Relaxed structures from a DFT study of Sn on Sb's site in AlSb (F-43m)

They can include metastable forms and reference structures, such as a clean host or a free molecule. Learned potentials proposed many of the starting structures, and made any amorphous part.

A periodic cell (Al27Sb26Sn, charge -1), relaxed in DD-RSH-CAM:
54
Lattice="9.2372 0 -9.2372 0 9.2372 -9.2372 9.2372 9.2372 0" pbc="T T T"
Al 12.295 12.286 -18.454
Al 15.399 15.403 -18.46
Al 9.281 9.269 -18.433
Sb 13.855 13.856 -16.956
Sn 10.781 10.799 -16.934
Sb 16.938 16.944 -16.946
Al 9.232 6.173 -15.387
Al 6.167 9.234 -15.391
Al 12.281 9.268 -15.434
Al 9.257 12.284 -15.421
Al 15.378 12.316 -15.394
Al 12.318 15.378 -15.399
Sb 10.791 7.708 -13.857
Sb 7.692 10.792 -13.851
Sb 13.85 10.758 -13.865
Sb 16.937 13.848 -13.858
Sb 10.759 13.854 -13.865
Sb 13.851 16.932 -13.861
Al 9.237 3.08 -12.298
Al 12.306 6.167 -12.317
Al 3.084 9.232 -12.306
Al 9.234 9.235 -12.326
Al 15.401 9.26 -12.315
Al 6.16 12.317 -12.315
Al 12.319 12.317 -12.337
Al 9.258 15.398 -12.317
Al 15.395 15.389 -12.318
Sb 10.797 4.622 -10.776
Sb 7.699 7.696 -10.776
Sb 13.864 7.703 -10.782
Sb 4.624 10.792 -10.783
Sb 10.777 10.782 -10.783
Sb 16.948 10.76 -10.766
Sb 13.855 13.848 -10.777
Sb 7.699 13.87 -10.779
Sb 10.766 16.941 -10.774
Al 6.178 3.081 -9.24
Al 9.24 6.145 -9.24
Al 3.087 6.17 -9.243
Al 6.15 9.234 -9.241
Al 12.321 9.239 -9.24
Al 9.237 12.322 -9.239
Sb 7.702 4.623 -7.683
Sb 4.62 7.704 -7.685
Sb 10.778 7.697 -7.699
Sb 7.695 10.781 -7.699
Sb 13.862 10.783 -7.697
Sb 10.776 13.87 -7.698
Al 3.079 3.085 -6.157
Al 6.161 6.163 -6.17
Al 9.236 9.236 -6.156
Sb 4.621 4.63 -4.618
Sb 7.696 7.699 -4.612
Sb 10.778 10.78 -4.613

A periodic cell (Al27Sb26Sn, net moment 1 μB), relaxed in DD-RSH-CAM:
54
Lattice="9.2372 0 -9.2372 0 9.2372 -9.2372 9.2372 9.2372 0" pbc="T T T"
Al 9.247 9.246 -18.467
Al 15.399 15.396 -18.467
Sn 10.788 10.721 -16.934
Sb 13.861 13.867 -16.921
Sb 16.934 16.927 -16.943
Al 9.235 6.159 -15.393
Al 12.313 9.24 -15.389
Sb 7.719 10.773 -13.879
Sb 13.863 10.766 -13.851
Sb 10.795 13.865 -13.854
Sb 16.933 13.853 -13.853
Sb 10.784 7.682 -13.846
Sb 13.863 16.954 -13.849
Al 6.159 6.159 -12.316
Al 9.252 9.239 -12.32
Al 15.401 9.249 -12.315
Al 12.323 12.306 -12.32
Al 9.249 15.396 -12.316
Sb 10.764 4.632 -10.784
Sb 7.69 7.718 -10.784
Sb 13.868 7.69 -10.781
Sb 4.594 10.777 -10.754
Sb 10.778 10.779 -10.771
Sb 16.938 10.764 -10.778
Sb 7.697 13.857 -10.781
Sb 13.859 13.852 -10.779
Sb 10.771 16.927 -10.778
Al 12.288 3.141 -9.211
Al 3.083 6.16 -9.24
Al 9.232 6.18 -9.245
Al 6.151 9.241 -9.223
Al 12.326 9.234 -9.244
Al 9.238 12.321 -9.238
Al 15.402 12.306 -9.245
Sb 7.696 4.628 -7.712
Sb 4.625 7.687 -7.69
Sb 10.776 7.71 -7.7
Sb 7.704 10.78 -7.698
Sb 13.854 10.781 -7.7
Sb 10.778 13.858 -7.698
Al 3.079 3.081 -6.158
Al 9.261 3.136 -6.178
Al 6.162 6.159 -6.159
Al 12.323 6.18 -6.155
Al 9.233 9.235 -6.152
Al 15.401 9.237 -6.174
Al 6.156 12.307 -6.153
Sb 4.627 4.614 -4.616
Sb 7.697 7.689 -4.611
Sb 10.776 10.78 -4.621
Al 6.16 3.083 -3.076
Al 3.082 6.158 -3.078
Al 12.303 9.239 -3.073
Al 9.232 12.308 -3.075

A periodic cell (Al27Sb26Sn, charge +1, net moment 2 μB), relaxed in DD-RSH-CAM with forces of up to 0.11 eV/Å left:
54
Lattice="9.2372 0 -9.2372 0 9.2372 -9.2372 9.2372 9.2372 0" pbc="T T T"
Sn 10.761 10.74 -16.963
Sb 13.867 13.853 -16.922
Sb 16.931 16.94 -16.939
Al 12.367 9.281 -15.336
Al 9.214 12.333 -15.337
Sb 10.771 7.706 -13.859
Sb 16.942 13.872 -13.858
Sb 13.855 16.927 -13.856
Sb 7.681 10.743 -13.84
Sb 13.891 10.801 -13.823
Sb 10.794 13.853 -13.848
Al 6.159 6.161 -12.318
Al 9.245 9.236 -12.293
Al 12.323 12.322 -12.294
Sb 10.768 4.604 -10.782
Sb 7.701 7.684 -10.774
Sb 13.852 7.697 -10.771
Sb 4.636 10.744 -10.797
Sb 10.781 10.78 -10.769
Sb 16.906 10.79 -10.806
Sb 7.706 13.856 -10.772
Sb 13.854 13.875 -10.771
Sb 10.77 16.94 -10.782
Al 18.429 9.264 -9.285
Al 3.134 12.335 -9.266
Al 9.248 6.159 -9.232
Al 6.181 9.239 -9.232
Al 12.315 9.24 -9.234
Al 9.244 12.318 -9.232
Al 15.376 12.315 -9.246
Al 12.302 15.407 -9.236
Sb 7.699 4.601 -7.714
Sb 4.612 7.709 -7.707
Sb 10.78 7.697 -7.699
Sb 7.708 10.779 -7.696
Sb 13.85 10.779 -7.699
Sb 10.777 13.86 -7.697
Al 0.003 6.17 -6.17
Al 12.317 6.163 -6.163
Al 9.243 9.239 -6.163
Al 15.379 9.234 -6.169
Al 6.182 12.322 -6.155
Al 12.309 12.315 -6.166
Al 6.159 6.166 -6.147
Sb 4.612 4.616 -4.629
Sb 7.706 7.696 -4.625
Sb 10.775 10.778 -4.626
Al 6.161 3.11 -3.079
Al 3.093 6.166 -3.08
Al 9.236 6.162 -3.08
Al 6.161 9.225 -3.081
Al 12.306 9.233 -3.096
Al 9.232 12.315 -3.098
Al 6.164 6.165 -0.007

A periodic cell (Al27Sb26Sn, charge +1), relaxed in DD-RSH-CAM:
54
Lattice="9.2372 0 -9.2372 0 9.2372 -9.2372 9.2372 9.2372 0" pbc="T T T"
Sn 10.781 10.693 -16.94
Sb 13.868 13.86 -16.921
Sb 16.93 16.922 -16.948
Al 9.237 6.174 -15.395
Al 12.323 9.259 -15.381
Al 15.402 12.315 -15.386
Sb 7.728 10.746 -13.884
Sb 16.934 13.86 -13.855
Sb 10.791 7.679 -13.846
Sb 13.87 10.77 -13.844
Sb 10.796 13.859 -13.844
Sb 13.865 16.948 -13.849
Al 6.159 6.166 -12.317
Al 9.262 9.24 -12.309
Al 15.397 9.247 -12.318
Al 12.331 12.315 -12.309
Sb 10.762 4.623 -10.791
Sb 7.69 7.71 -10.783
Sb 13.86 7.689 -10.778
Sb 4.591 10.75 -10.751
Sb 10.787 10.777 -10.77
Sb 16.923 10.77 -10.791
Sb 7.705 13.838 -10.773
Sb 13.86 13.86 -10.776
Sb 10.765 16.92 -10.785
Al 9.229 0.021 -9.251
Al 12.295 3.166 -9.219
Al 3.08 6.174 -9.238
Al 9.231 6.181 -9.245
Al 6.162 9.244 -9.213
Al 12.319 9.235 -9.238
Al 9.248 12.317 -9.229
Al 15.392 12.313 -9.248
Sb 7.691 4.619 -7.715
Sb 4.627 7.682 -7.686
Sb 10.779 7.689 -7.698
Sb 7.707 10.778 -7.691
Sb 13.85 10.777 -7.705
Sb 10.777 13.865 -7.698
Al 9.259 3.164 -6.173
Al 6.157 6.166 -6.153
Al 12.327 6.18 -6.151
Al 9.239 9.235 -6.159
Al 15.392 9.241 -6.183
Al 12.307 12.317 -6.169
Sb 4.617 4.597 -4.625
Sb 7.699 7.688 -4.619
Sb 10.77 10.777 -4.626
Al 6.161 3.101 -3.079
Al 3.088 6.165 -3.081
Al 9.234 6.165 -3.079
Al 12.294 9.241 -3.085
Al 9.228 12.315 -3.086
Al 6.163 6.165 -0.006
